Computed values

With HSE06, we obtain for Ba2H3I (space group P-3m1, no. 164) a calculated smallest direct band-gap energy Eg,dir of 3.55 eV.

With r2SCAN, we obtain for ordered Sn0.5Si0.5 (space group F-43m, no. 216) a calculated smallest direct band-gap energy Eg,dir of 1.02 eV.

With HSE06, we obtain for Li2In3Si2As (space group Imm2, no. 44) a calculated smallest direct band-gap energy Eg,dir of 0.77 eV.

With r2SCAN+rVV10, we obtain for AlSb a calculated smallest direct band-gap energy Eg,dir of 2.10 eV. Experiment gives it a smallest direct gap of 2.3 eV (zincblende, 295 K, critical point E0, electroreflectance).

With HSE06, we obtain for SiAs (space group R3m, no. 160) a calculated smallest direct band-gap energy Eg,dir of 2.29 eV and a calculated band gap in the presence of spin-orbit coupling of 0.87 eV. As measured, SiAs (C2/m) has a band gap of 1.45 eV (powder, diffuse reflectance).

With r2SCAN, we obtain for double perovskite Ca3WO6 a calculated smallest direct band-gap energy Eg,dir of 3.86 eV.

With PBEsol, we obtain for Ba4Al2O7 (space group P63/mmc, no. 194) a calculated smallest direct band-gap energy Eg,dir of 2.18 eV.

With HSE06, we obtain for Y2CS (space group R-3m, no. 166) a calculated smallest direct band-gap energy Eg,dir of 0.75 eV, a density of 4.87 g cm⁻³ and a signed distance to the hull of all other phases (positive above) of -45 meV atom⁻¹.

Calculations on CdZnSeS (space group R3m) with HSE06 yield a calculated smallest direct band-gap energy Eg,dir of 2.15 eV, a density of 4.93 g cm⁻³ and a signed distance to the hull of all other phases (positive above) of 36 meV atom⁻¹. Measurements on Cd0.5Zn0.5S0.5Se0.5 (wurtzite, P63mc) find a band gap of 2.43 eV (film, 300 K, optical transmission).

Calculations on ordered Ga0.75Al0.25N (space group Pm, no. 6) with HSE06 yield a calculated smallest direct band-gap energy Eg,dir of 3.73 eV, a calculated band gap in the presence of spin-orbit coupling of 3.73 eV, a density of 5.45 g cm⁻³ and a signed distance to the hull of all other phases (positive above) of 4 meV atom⁻¹. Experimentally, Ga0.75Al0.25N (alloy, amorphous) has an optical gap of 4.1 eV (film, from transmission cutoff near 300 nm, UV-visible transmission). Experimentally, Ga0.75Al0.25N (alloy, P63mc) has a band gap of 3.95 eV (film, 106 nm, 300 K, spectroscopic ellipsometry).

Calculations on HgTe6 (space group C2, no. 5) with HSE06 yield a calculated smallest direct band-gap energy Eg,dir of 1.09 eV.

Calculations on Y2Be2SiO7 (space group P-421m) with HSE06 yield a calculated smallest direct band-gap energy Eg,dir of 7.01 eV and a calculated band gap in the presence of spin-orbit coupling of 7.00 eV.

With r2SCAN+rVV10, we obtain for LiGeB6 (space group Cmce, no. 64) a calculated smallest direct band-gap energy Eg,dir of 2.61 eV.

Calculations on MgCd2P2 (space group P-3m1, no. 164) with r2SCAN+rVV10 yield a calculated smallest direct band-gap energy Eg,dir of 1.04 eV.

Calculations on Cu(CO)(BF4) (space group R3m, no. 160) with r2SCAN yield a calculated smallest direct band-gap energy Eg,dir of 4.23 eV.

With HSE06, we obtain for TlSe-type TlInS2 (space group I4/mcm, no. 140) a calculated smallest direct band-gap energy Eg,dir of 1.49 eV and a calculated band gap in the presence of spin-orbit coupling of 1.27 eV. Experiment gives TlInS2 (layered, C2/c) a smallest direct gap of 2.58 eV (10 K, absorption and reflection spectroscopy) and a band gap of 2.28 eV (fundamental absorption edge).

Calculations on Zn3WN4 (space group P-43m, no. 215) with HSE06 yield a calculated smallest direct band-gap energy Eg,dir of 3.64 eV, a calculated band gap in the presence of spin-orbit coupling of 3.14 eV, a density of 7.40 g cm⁻³ and a signed distance to the hull of all other phases (positive above) of 31 meV atom⁻¹. When Zn3WN4 (Pmn21) is measured, the band gap is 4.0 eV (powder, diffuse reflectance).

With r2SCANh, we obtain for BaTi2SnO6 (space group R3m) a calculated smallest direct band-gap energy Eg,dir of 2.72 eV, a calculated band gap in the presence of spin-orbit coupling of 2.54 eV, a density of 5.82 g cm⁻³ and a signed distance to the hull of all other phases (positive above) of 89 meV atom⁻¹.

With HSE06, we obtain for RbAuAl2Te4 (space group P2/m, no. 10) a calculated smallest direct band-gap energy Eg,dir of 2.63 eV.

Calculations on Li3B5O8(OH)2 (space group P41212) with HSE06 yield a calculated smallest direct band-gap energy Eg,dir of 7.94 eV.

Calculations on HfZrON2 (space group Ibca, no. 73) with HSE06 yield a calculated smallest direct band-gap energy Eg,dir of 2.98 eV and a calculated band gap in the presence of spin-orbit coupling of 2.83 eV.

Calculations on BaIn2O4 (space group Pna21, no. 33) with r2SCANh yield a calculated smallest direct band-gap energy Eg,dir of 2.99 eV, a density of 5.76 g cm⁻³ and a signed distance to the hull of all other phases (positive above) of 109 meV atom⁻¹. As measured, BaIn2O4 (monoclinic, P21/c) has a band gap of 2.8 eV (powder, diffuse reflectance).

Calculations on La2BeGeO6 (space group C2, no. 5) with HSE06 yield a calculated smallest direct band-gap energy Eg,dir of 5.79 eV.

With HSE06+D3, we obtain for SiAsSe3 (space group R-3, no. 148) a calculated smallest direct band-gap energy Eg,dir of 1.52 eV, a density of 4.78 g cm⁻³ and a signed distance to the hull of all other phases (positive above) of 71 meV atom⁻¹.